Computed values

Task: estimate the PBEsol result for PdNi3Si4 (Pm).
Answer: distance from palladium to the closest atom in its first coordination shell 2.357 Å and distance from palladium to the furthest atom in its first coordination sphere 2.736 Å

Q: What does PET-MAD-S 1.6 (machine-learned potential) give for NbTiHfN3 (No. 156) (remark: without LO-TO splitting)?
A: The ω_max(Γ) is 551 cm⁻¹.

Task: estimate the PBE+D3 result for PbCu2SiO4 (No. 47) (remark: doubtful: it includes the strain energy of another functional's geometry).
Answer: E_f -0.9 eV per atom

Task: estimate the r²SCAN result for Cd3Ca2As3 (No. 99) (remark: doubtful).
Answer: average DOS within approximately ±0.2 eV of the Fermi level 0.315 states/eV per atom

Task: estimate the PBE result for beta-lithium orthovanadate.
Answer: mean atomic volume 11 Å^3/atom
Experimentally, Li3VO4 (Pmn21) has a volume of 10.65 Å³/atom (diffraction).

Q: What does GW (G₀W₀@PBE) give for Mg2GeSiO6 (No. 146)?
A: The theoretical energy band gap is 7.4 eV.

Task: estimate the PW91 result for NbRuSr2O6 (No. 123).
Answer: average DOS within approximately ±0.2 eV of the Fermi level 0.237 states/eV per atom, spin polarization around the Fermi energy -47.25 % and largest on-site spin moment 0.879 μ_B

Task: estimate the r2SCAN+rVV10 result for a sheet of TaMoTe4 (+1% biaxial strain in its plane).
Answer: vacuum work function 5.1 eV

Q: What does PBE give for Al3In3PAs5 (No. 156)?
A: The theoretical smallest direct gap is 0.490 eV.

Task: estimate the PBE result for Mo2WHfN4 (No. 10).
Answer: distance from nitrogen to the closest atom in its first coordination shell 2.182 Å and distance from nitrogen to the furthest atom in its first coordination sphere 2.246 Å

Q: What does LDA give for MoW2O9 (No. 65) (remark: doubtful: it includes the strain energy of another functional's geometry)?
A: The E_f is -2.4 eV per atom.

Q: What does MACE-MPA-0 (machine-learned potential) give for MnCd4Se5 (No. 160) (external pressure of 2 GPa)?
A: The mean atomic volume is 28 Å^3/atom.

Task: estimate the PBE+U result for VPdCa2O5 (No. 2).
Answer: magnetization M 0.1 μB/atom

Task: estimate the EAM (force field) result for B2 NiAl (Pm-3m) (+1% uniaxial strain along [111]).
Answer: E(ε) − E(0) 0.990 meV atom⁻¹ and uniaxial stress σ (positive in tension) 2.756 GPa

Task: estimate the r²SCAN result for Y2LiNaSe4 (No. 8).
Answer: calculated density 4.482 g/cm^3, average nearest-neighbor distance 2.801 Å, cell parameter a 13.53 Å, lattice parameter b 4.106 Å, lattice parameter c 7.113 Å and conventional-cell β 101.0 °

Task: estimate the PBEsol result for Ga6As3PSb2 (No. 1) (+3% equibiaxial strain in (001), other strain components zero).
Answer: E(ε) − E(0) 19.03 meV atom⁻¹ and average of the two in-plane principal stresses (tension taken as positive) 4.110 GPa

Q: What does HSE06 give for a nanosheet of SnTiHf2S8 (biaxial strain ε∥ = +3.2%)?
A: The theoretical smallest direct gap is 1.783 eV.

Task: estimate the r²SCAN result for Ag2NbZr (No. 38).
Answer: calculated density 8.936 g/cm^3, average nearest-neighbor distance 2.735 Å, cell parameter a 4.702 Å, lattice parameter b 2.735 Å, lattice parameter c 11.56 Å and avg. NN distance at the Ag site (11 neighbors) 2.928 Å

Task: estimate the PBE result for zinc-blende gallium(III) phosphide (No. 216).
Answer: cell parameter a 5.504 Å, calculated density 4.012 g/cm^3 and average nearest-neighbor distance 2.383 Å
Experiment gives it a = 5.451 Å (powder X-ray diffraction) and a density of 4.13 g/cm³ (theoretical density).

Q: What does PBE give for MoNb5N6 (No. 38)?
A: The mean atomic volume is 11 Å^3/atom.

Q: What does optB88-vdW give for Zr2TiHfO8 (No. 111)?
A: The theoretical smallest direct gap is 3.356 eV.

Task: estimate the PBEsol result for germanium oxide (No. 141).
Answer: energy per atom referenced to the Ima2 structure -38.66 meV atom⁻¹

Task: estimate the r²SCAN result for Sn2GePb7 (No. 44).
Answer: average DOS within approximately ±0.2 eV of the Fermi level 0.209 states/eV per atom

Task: estimate the MS2 result for ReSnS3Se (No. 156).
Answer: magnetization M 0.2 μB/atom